Simulation summary

MnFe11Co4Pd2Ni2 (I4mm, no. 107) was studied in PET-OMat-S (machine-learned potential) (remark: without LO-TO splitting), where its highest phonon wavenumber at q = 0 (without LO–TO splitting) equals 316 cm^-1.
BaCaSb (P4/nmm, no. 129) was studied in PBEsol+D3(BJ) (remark: without LO-TO splitting), where its highest phonon wavenumber at q = 0 (without LO–TO splitting) equals 218 cm^-1.
Within rVV10, RuN3O3Cl (P6_3mc, no. 186) (remark: without LO-TO splitting) is found to have a highest phonon wavenumber at q = 0 (without LO–TO splitting) of 1782 cm^-1.
PbHg3S4 (P-43m) was studied in BLYP (remark: without LO-TO splitting), where its highest phonon wavenumber at q = 0 (without LO–TO splitting) equals 224 cm^-1.
PdHgF6 (R-3) was studied in WC (remark: without LO-TO splitting), where its highest phonon wavenumber at q = 0 (without LO–TO splitting) equals 588 cm^-1.
beta-UCdO4 (uniaxial ε_[001] = +2.4%, ε_⊥ = 0) was studied in r2SCAN (remark: without LO-TO splitting), where its highest phonon wavenumber at q = 0 (without LO–TO splitting) equals 708 cm^-1.
FePd8Cu2 (C2/m, no. 12) was studied in MACE-MPA-0 (machine-learned potential) (remark: without LO-TO splitting), where its highest phonon wavenumber at q = 0 (without LO–TO splitting) equals 196 cm^-1.
Within MACE-MPA-0 (machine-learned potential), ordered Sn0.2Ge0.2Si0.6 (C2/m, no. 12) (remark: without LO-TO splitting) is found to have a highest phonon wavenumber at q = 0 (without LO–TO splitting) of 396 cm^-1.
VMoB2 (Amm2, no. 38) was studied in SevenNet-0 (machine-learned potential) (remark: without LO-TO splitting), where its highest phonon wavenumber at q = 0 (without LO–TO splitting) equals 606 cm^-1.
C2H7ClN4O5 (P21/c) (at 4 GPa) was studied in rVV10 (remark: without LO-TO splitting), where its highest phonon wavenumber at q = 0 (without LO–TO splitting) equals 3535 cm^-1.
ZnSnO2 (Pmmn) was studied in SevenNet-0 (machine-learned potential) (remark: without LO-TO splitting), where its highest phonon wavenumber at q = 0 (without LO–TO splitting) equals 447 cm^-1.
Within optB86b-vdW, Pt2Si (Fm-3m) (remark: without LO-TO splitting) is found to have a highest phonon wavenumber at q = 0 (without LO–TO splitting) of 324 cm^-1.
In the lab, C28H18N2O2 (P21/c) shows a highest zone-centre phonon of 3376 cm⁻¹ (powder, infrared absorption in KBr). Within r²SCAN+D3(BJ), C28H18N2O2 (P21/c) (remark: without LO-TO splitting) is found to have a highest phonon wavenumber at q = 0 (without LO–TO splitting) of 3551 cm^-1.
Al3S4 (Cmmm, no. 65) was studied in PET-MAD-S 1.6 (machine-learned potential) (remark: without LO-TO splitting), where its highest phonon wavenumber at q = 0 (without LO–TO splitting) equals 458 cm^-1.
Within SevenNet-l3i5 (machine-learned potential), Ag2AlBO4 (I-4, no. 82) (remark: without LO-TO splitting) is found to have a highest phonon wavenumber at q = 0 (without LO–TO splitting) of 885 cm^-1.
MgGaSiN3 (Cc, no. 9) was studied in MACE-MPA-0 (machine-learned potential) (remark: without LO-TO splitting), where its highest phonon wavenumber at q = 0 (without LO–TO splitting) equals 835 cm^-1.